{"formula": "LaO", "sg": "#225", "xc": "DFT-PBEsol", "volume [Å³ per atom]": 17}
{"formula": "rocksalt AgI", "case": "(110) facet, film thickness 8.5 Å", "experiment": "bulk AgI (phase not stated): band gap = 2.8 eV (298 K)", "xc": "DFT-PBEsol", "theoretical band gap [eV]": 1.0}
{"formula": "β-Ge3N4", "sg": "#176", "case": "(0001) facet, film thickness 4.6 Å", "xc": "DFT-PBEsol", "ionization energy [eV]": 6.1}
{"formula": "AlMoSi", "sg": "#153", "case": "(0001) facet, film thickness 6.6 Å", "xc": "DFT (LDA)", "work function [eV]": 4.5}
{"formula": "In3Ni2", "sg": "#164", "case": "(10-10) facet, film thickness 3.8 Å", "xc": "DFT-PBE", "surface energy [J/m²]": 1.1}
{"formula": "ordered AlP0.5Sb0.5", "sg": "#160", "case": "(11-20) facet, film thickness 4.1 Å", "xc": "PBE+D3", "electron affinity [eV]": 3.6}
{"formula": "NbO6Pb2Ti", "sg": "#123", "case": "V_O^0 center (next to 2 Nb), 30-atom supercell, elemental reference states", "xc": "DFT-PBEsol", "formation energy [eV]": 5.3}
{"formula": "CsPt3RbS4", "sg": "#42", "xc": "RPBE", "remark": "doubtful: it relaxed to a cell whose proportions differ from the given one's by over 8%", "electron effective mass [electron masses]": 1.18}
{"formula": "Ni2S2Tl", "sg": "#139", "xc": "DFT-PBE", "density of states within about 0.2 eV of the Fermi level [states/eV per atom]": 0.890}
{"formula": "AsGaIn5Sb5", "sg": "#8", "xc": "DFT (r2SCAN)", "density [g/cm³]": 5.567, "mean distance to the nearest neighbour [Å]": 2.734, "lattice constant a [Å]": 19.70, "lattice constant b [Å]": 4.538, "lattice constant c [Å]": 9.103, "β of the conventional cell [°]": 103.4}
{"formula": "AgLi3", "sg": "#225", "case": "Li_Ag^0 center, 32 atoms per supercell", "xc": "optB88-vdW", "density of states within about 0.4 eV of the Fermi level [states/eV per atom]": 0.362}
{"formula": "GeNbSiTi", "sg": "#8", "case": "(010) facet, film thickness 9.1 Å", "xc": "DFT (r2SCAN)", "work function [eV]": 4.2}
{"formula": "Co3Pd2", "sg": "#12", "case": "(001) facet, film thickness 8.2 Å", "xc": "DFT-PBEsol", "density of states within about 0.2 eV of the Fermi level [states/eV per atom]": 1.179, "spin polarisation near the Fermi level [%]": -73.25, "largest spin moment on one atom [μB]": 1.943}
{"formula": "rutile (O2Ti)", "case": "(110) facet, film thickness 6.5 Å", "experiment": "ionisation energy = 8 eV ((110) face)", "xc": "DFT (LDA)", "ionization energy [eV]": 7.8}
{"formula": "Ru3Sb", "sg": "#221", "case": "(111) facet, film thickness 6.8 Å", "xc": "DFT-PBEsol", "surface energy [J/m²]": 1.4}
{"formula": "Ti2NbN3", "sg": "I4/mmm", "case": "(001) surface, 19.2 Å film", "xc": "DFT (r2SCAN)", "density of states within about 0.2 eV of the Fermi level [states/eV per atom]": 0.418}
{"formula": "hexagonal perovskite Cl3NiRb", "xc": "r²SCAN+rVV10", "bulk modulus [GPa]": 25}
{"formula": "epsilon-FeSi-type NiSi", "experiment": "NiSi (Pnma): formation enthalpy = -20.6 kcal/mol (298 K)", "xc": "RPBE", "remark": "doubtful: it includes the strain energy of another functional's geometry", "formation energy [eV per atom]": -0.3}
{"formula": "Ag2CuSn", "sg": "#31", "case": "(100) facet, film thickness 6.9 Å", "xc": "DFT-PBE", "remark": "doubtful: it includes the strain energy of another functional's geometry", "surface energy [J/m²]": 0.6}
{"formula": "orthorhombic BaGeO3", "xc": "vdW-DF-cx", "remark": "doubtful: it includes the strain energy of another functional's geometry", "formation energy [eV per atom]": -2.5}
{"formula": "Ba2O6SnTi", "sg": "#38", "case": "V_O^0 center (next to 1 Sn and 1 Ti), 40-atom supercell, elemental reference states", "xc": "DFT (LDA)", "remark": "doubtful: it includes the strain energy of another functional's geometry", "formation energy [eV]": 4.8}
{"formula": "MgO3Zn2", "sg": "#44", "case": "(010) facet, film thickness 19.4 Å", "xc": "rigid-ion Morse (force field)", "surface energy [J/m²]": 1.3}
{"formula": "CdMgO6Sn2", "sg": "#146", "case": "V_Mg^0 center, 40-atom supercell, elemental reference states", "xc": "MACE-MPA-0 (machine-learned potential)", "formation energy [eV]": 7.8}
{"formula": "ordered Mg0.25Zn0.75O", "sg": "#156", "case": "Mg_i^0 center, 32 atoms per supercell", "xc": "DFT-PBEsol", "largest shift of a host atom [Å]": 0.546}